Simulation summary

Pt4Au [R-3m, rhombohedral]
functional: r2SCAN
V/N: 15.7 Å³ per atom

Y3AgN [Imma, orthorhombic]
functional: r2SCAN
V/N: 21.7 Å³ per atom

UPu6O12 [R-3]
functional: r2SCAN+U
V/N: 15.4 Å³ per atom

Ta3VMoSe10 [R3m, rhombohedral]
functional: r2SCAN+rVV10
V/N: 21.6 Å³ per atom

YHf2Ga4 [I4/mmm, tetragonal]
functional: r2SCAN
V/N: 19.4 Å³ per atom

ordered Mg0.75Zn0.25Au [P4/mmm, tetragonal]
functional: r2SCAN
V/N: 17.0 Å³ per atom

RbK2Mg2Cl7 [I4/mmm]
functional: r2SCAN+rVV10
V/N: 25.8 Å³ per atom

BaAu4 [I4/mmm, tetragonal]
functional: r2SCAN
V/N: 24.5 Å³ per atom

La6Au5Ga [Immm, orthorhombic]
functional: r2SCAN
V/N: 26.9 Å³ per atom

RbTeSe [C2]
functional: r2SCAN+rVV10
V/N: 38.6 Å³ per atom

CaIn12Sn6 [R-3, rhombohedral]
functional: r2SCAN
V/N: 28.1 Å³ per atom

CsRb2HfBr8 [P2/m, monoclinic]
functional: r2SCAN+rVV10
V/N: 34.2 Å³ per atom

RbTe2O6 [Fd-3m, cubic]
functional: r2SCAN
V/N: 15.6 Å³ per atom

La2Ir3CuGe4 [P-4m2, tetragonal]
functional: r2SCAN
V/N: 18.8 Å³ per atom

WCrSi2 [P4mm, tetragonal]
functional: r2SCAN
V/N: 12.8 Å³ per atom

LaCo2SbN [Cmcm, orthorhombic]
functional: r2SCAN
V/N: 16.3 Å³ per atom

Zr3Rh2Pd [P4/mmm]
functional: r2SCAN
V/N: 18.0 Å³ per atom

Cs2SnS14 [P21/c, monoclinic]
functional: r2SCAN+rVV10
V/N: 27.6 Å³ per atom

LaCu3Ga2 [P63/mmc, hexagonal]
functional: r2SCAN
V/N: 17.4 Å³ per atom

V4WMo4 [I4/mmm, tetragonal]
functional: r2SCAN
V/N: 14.5 Å³ per atom

K2PdVS4 [Fddd, orthorhombic]
functional: r2SCAN+rVV10
V/N: 24.1 Å³ per atom

YPt2Ga [P63/mmc]
functional: r2SCAN
V/N: 18.6 Å³ per atom

Cs2KUTe4 [P2/m, monoclinic]
functional: r2SCAN+rVV10
V/N: 43.0 Å³ per atom

C16H15ClN2OS [P-1, triclinic]
functional: r2SCAN+rVV10
V/N: 10.4 Å³ per atom

ScZrPd2 [P4/mmm, tetragonal]
functional: r2SCAN
V/N: 18.3 Å³ per atom

Zr3Pt3As4 [I-43d, cubic]
functional: r2SCAN
V/N: 18.6 Å³ per atom

Lu6Ni2Sn [Immm, orthorhombic]
functional: r2SCAN
V/N: 23.3 Å³ per atom
measured: volume = 22.88 Å³/atom (diffraction)

Sc4Ru2RhSn [R-3m, rhombohedral]
functional: r2SCAN
V/N: 17.7 Å³ per atom

Sc2Pd2Si3 [Cmcm, orthorhombic]
functional: r2SCAN
V/N: 16.4 Å³ per atom

Sr2AgIn3Al4 [P-4m2, tetragonal]
functional: r2SCAN
V/N: 24.2 Å³ per atom

Dy3Ni7B2 [P63/mmc, hexagonal]
functional: r2SCAN
V/N: 13.0 Å³ per atom
measured: volume = 13.33 Å³/atom (diffraction)

ScCoPt2 [P4/mmm]
functional: r2SCAN
V/N: 15.1 Å³ per atom